DFT results

| Compound | Space group | Case | Functional | Average volume per atom [Å3/atom] | experiment |
|---|---|---|---|---|---|
| Hf₂Zr₂AuCu | C2/m | -1.5% (010) biaxial strain | PET-OMat-S (machine-learned potential) | 19.8 | - |
| HfWO5 | Pmn21 | - | PET-MAD-S 1.6 (machine-learned potential) | 14.2 | - |
| ScYOsMg | F-43m | - | PET-MAD-S 1.6 (machine-learned potential) | 20.4 | - |
| W₃MoO₁₂ | I4mm | - | RPBE | 15.0 | - |
| Cd₂SeTe | R3m | - | DFT (LDA) | 30.5 | - |
| Zn2SSe | P-4m2 | +1.5% biaxial strain in the (001) plane | PET-OMat-S (machine-learned potential) | 22.2 | - |
| LaY₂GaO₆ | P3m1 | - | DFT (r2SCAN) | 13.3 | - |
| fcc Au | - | - | DFT (r2SCAN) | 17.6 | volume 16.96 Å³/atom (diffraction) |
| Ag5CdSn2 | Pmm2 | +1% uniaxial strain along [100] | DFT (PBEsol) | 18.8 | - |
| TaW₃Si₈ | C2/m | uniaxial [100] strain of +1% | DFT (PBE) | 14.1 | - |
| Ge₂Si | Fm3̄m | - | PET-OMat-S (machine-learned potential) | 19.4 | - |
| SeS | P1 | P1 configuration, 67% heteroatomic pairs | PBEsol+D3 | 21.9 | - |